According to LDA (VWN), Nb2WTaO8 in Pmmm has a near-Fermi-level density of states (DOS, window half-width ≈ 0.4 eV) of 0.448 states/eV per atom.
At the GGA-PBE level, tetragonal Mn2RhCo5B2 in P4/mbm shows a mean atomic volume of 10.7 Å³ per atom.
At the LDA level, orthorhombic Ag3Ni3In2Sb2 in Pmm2 shows a ΔHf of 0.11 eV atom⁻¹.
At the vdW-DF-cx level, cubic PbSrRu2O6 in Fm-3m (lattice fixed to that of BaSrRu2O6) shows a net magnetic moment μ of 0.33 μB/atom.
According to LDA, orthorhombic HfTi3V2N6 in Pmm2 has a ΔHf of -2.12 eV atom⁻¹.
At the PET-OMAD-S (machine-learned potential) level, cubic Pt3Li in Pm-3m shows a mean atomic volume of 14.0 Å³ per atom.
At the GGA-PBE level, rutile GeO2 in P4_2/mnm shows a mean atomic volume of 9.8 Å³ per atom. In the lab, GeO2 (P42/mnm) shows a volume of 9.23 Å³/atom (diffraction).
According to GGA-PBEsol, rhombohedral Pb5SeTe4 in R-3m (remark: doubtful) has a harmonic average of the effective mass of holes over crystal directions of 0.106 m0.